alpha-quartz SiO2(0001), thickness t = 7.3 Å
functional: PBEsol
calculated minimum vertical band gap: 3.607 eV
experiment: bulk SiO2 (P42/mnm): optical gap = 8.75 eV (single crystal, 290 K, optical absorption threshold)

Cl3 I3 K2 Mn1 (Fmm2)
functional: r2SCAN+rVV10
average DOS within approximately ±0.4 eV of the Fermi level: 0.205 states/eV per atom
spin polarization ratio near the Fermi energy: 37.51 %
highest spin magnetic moment among all atomic sites: 3.359 Bohr magnetons

Br4 Cs2 I2 Sn1 (I4/mmm), neutral Sn vacancy (V_Sn), periodic cell with 36 atoms
functional: r²SCAN
calculated largest energy gap near the Fermi level: 0.953 eV
calculated occupied-unoccupied gap: 0.953 eV
experiment: Br4 Cs2 I2 Sn1 (alloy, Fm-3m): band gap = 1.63 eV (film, from diffuse reflectance spectra)

Pt9 Sn1 Zn2 (P4/mmm), substitutional Au on the Pt site (Au_Pt) (site 1 of 4), substituted fraction x = 1/18
functional: r2SCAN+rVV10
energy of substitution: 0.54 eV

Fe7 Pt1 (Im-3m), neutral N interstitial (N_i), Pt-rich environment, 32 atoms per supercell
functional: r2SCAN+rVV10
remark: doubtful: it includes the strain energy of another functional's geometry
E_form: 0.31 eV

As1 Ga2 In1 P2 (P3m1), neutral P vacancy (V_P) (site 1 of 4), periodic cell with 36 atoms
functional: r²SCAN
calculated largest energy gap near the Fermi level: 0.226 eV
calculated occupied-unoccupied gap: 0.000 eV

F3 Li2 Rb1 (I4/mmm), neutral Li vacancy (V_Li), 30-atom cell, μ_i = μ_i(pure element)
functional: SevenNet-0 (machine-learned potential)
E_form: 4.84 eV

BaGaAl (P4/nmm), neutral Ga-on-Al antisite, 24-atom cell, from the pure elements
functional: r2SCAN+SOC
E_form: -0.11 eV

Au3 Pt4 Zn1 (Fmm2)
functional: PET-OMAD-S (machine-learned potential)
ΔH_f: -0.07 eV per atom

Ag2 Al1 Ga1 Te4 (P21)
functional: HSE06
ΔH_mix relative to AgGaTe2 (P21/c) and AgAlTe2 (P21/c): 0.992 meV per atom

Au2 Ba1 Ge1 Te4(010) (I222), thickness t = 11.9 Å
functional: r²SCAN
valence band maximum below the vacuum level: 5.45 eV

Lu2 O4 Zn1 (C2/m), substitutional Al on the Zn site (Al_Zn), substituted fraction x = 1/4
functional: r2SCAN+D3(BJ)
calculated largest energy gap near the Fermi level: 1.706 eV
calculated occupied-unoccupied gap: 0.445 eV

Co1 Ru5(10-10) (R32), thickness t = 8.0 Å
functional: r²SCAN
average DOS within approximately ±0.2 eV of the Fermi level: 1.049 states/eV per atom
spin polarization ratio near the Fermi energy: -0.81 %
highest spin magnetic moment among all atomic sites: 2.091 Bohr magnetons

Al1 As1 In3 Sb3 (P3m1), substitutional Sn on the Al site (Sn_Al), substituted fraction x = 1/4
functional: r²SCAN
energy of substitution: 0.65 eV

Li1 O6 Ru1 Sr2 (Fm-3m), neutral Li on the Ru site (Li_Ru), 40-atom cell, μ_i = μ_i(pure element)
functional: OFR2
remark: doubtful: it includes the strain energy of another functional's geometry
E_form: 7.53 eV

Ce1 Pt1 Si1 (I41md), substitutional As on the Si site (As_Si), 25% As doping
functional: PBEsol
spin polarization ratio near the Fermi energy: 15.52 %
net magnetic moment of the simulation cell (spin only): 0.745 Bohr magnetons
highest spin magnetic moment among all atomic sites: 0.238 Bohr magnetons

Co2 Cu3 Rh1 Si6 Zr3 (F222)
functional: BEEF-vdW
remark: doubtful: it includes the strain energy of another functional's geometry
ΔH_mix relative to ZrRhCuSi2 (I-4m2) and ZrCoCuSi2 (I-4m2): 2.632 meV per atom

CeCu2Si2 (I4/mmm), (100) surface, 4.0 Å film
functional: PBEsol
γ_surf: 1.79 J/m^2

TaPd5Zn4 (P4/mmm), neutral Zn vacancy (site 1 of 2), 40-atom cell
functional: HISS
average DOS within approximately ±0.4 eV of the Fermi level: 0.267 states/eV per atom

Ag1 In3 Pt2 Y3(10-10) (P-62m), thickness t = 13.3 Å
functional: WC
average DOS within approximately ±0.2 eV of the Fermi level: 0.667 states/eV per atom

Au4 Cu4 In1 (I4/m)
functional: PET-OMat-S (machine-learned potential)
remark: doubtful: it relaxed to a cell whose proportions differ from the given one's by over 8%
Voigt–Reuss–Hill shear modulus: 17.80 GPa
E_Hill: 50.76 GPa
C11: 163.1 GPa
C12: 85.06 GPa
C13: 108.5 GPa
C33: 114.8 GPa

Nb4Te7S (P3m1)
functional: rev-vdW-DF2
remark: doubtful: the cells may differ in a second way, such as a distortion that only some of them made, so their differences needn't come from the stated change
average DOS within approximately ±0.4 eV of the Fermi level: 0.726 states/eV per atom
ΔH_mix relative to NbTe2 (P-3m1) and NbS2 (P-3m1): 4.130 meV per atom

Ca2LaTaO6 (C2/m), (010) surface, 8.8 Å film
functional: PBEsol
remark: doubtful: the cells may differ in a second way, such as a distortion that only some of them made, so their differences needn't come from the stated change
calculated energy band gap: 2.45 eV

Al1 As7 Ga2 In4 (Cm), neutral As vacancy (V_As) (site 1 of 7), periodic cell with 42 atoms
functional: r²SCAN
remark: doubtful: the moment doesn't fit the electron count, so bands are partly filled on this k-mesh
net magnetic moment of the simulation cell (spin only): 0.875 Bohr magnetons
highest spin magnetic moment among all atomic sites: 0.094 Bohr magnetons

Co2 Rh1 (P4/nmm)
functional: PBEsol+DMFT
largest persistent d-electron local moment in the paramagnet: 0.903 Bohr magnetons
largest unscreened (instantaneous) d-shell local moment: 1.659 Bohr magnetons
m*/m_band: 2.301

Cd1 Hg2 S1 Te2(100) (Cmc21), thickness t = 13.3 Å
functional: PET-OMat-S (machine-learned potential)
γ_surf: 0.08 J/m^2

Ag5 Ir1 Sc6(010) (Cmmm), thickness t = 21.4 Å
functional: PBEsol
workfunction: 3.73 eV

HfNbPd, (100) film, about 8 Å thick (on the ordered crystal's own axes), with Pt for the outermost Pd
functional: HSE06
average DOS within approximately ±0.2 eV of the Fermi level: 0.565 states/eV per atom

SrLa2Mg3Pd6Hg3 (F222)
functional: r²SCAN
average DOS within approximately ±0.4 eV of the Fermi level: 0.467 states/eV per atom
ΔH_mix relative to SrMgPd2Hg (I-4m2) and LaMgPd2Hg (I-4m2): 4.266 meV per atom

Cd2 Cl8 K2 Pd1 (C2/m)
functional: MACE-MPA-0 (machine-learned potential)
cell volume per atom: 28.5 Å³/atom

In3 Sc2 (P4/m)
functional: r²SCAN
average DOS within approximately ±0.2 eV of the Fermi level: 0.646 states/eV per atom

K2 O4 P1 Tl1 (I-42m)
functional: r²SCAN
ΔH_f: -2.11 eV per atom